Calculated properties

| Crystal | Symmetry | measured | Functional | Cell volume per atom [Å³ per atom] |
|---|---|---|---|---|
| monoclinic MoCuF5 | C2/c | - | r2SCAN+U | 14 |
| monoclinic Rh3La2C2 | P21/c | - | r2SCAN | 18 |
| orthorhombic K4BN2Cl | Pmm2 | - | r2SCAN | 24 |
| tetragonal In2Mg2BaN4 | P4/m | - | r2SCAN | 15 |
| alpha′-gallium sesquisulfide | Cc | volume 21.34 Å³/atom (294 K, diffraction) | r2SCAN | 22 |
| tetragonal Al9Mn8Ge7 | P4mm | - | r2SCAN | 15 |
| orthorhombic Ba2RuO6 | Pbcm | - | r2SCAN | 20 |
| orthorhombic Ni2CoZrP | Pmmn | - | r2SCAN+rVV10 | 13 |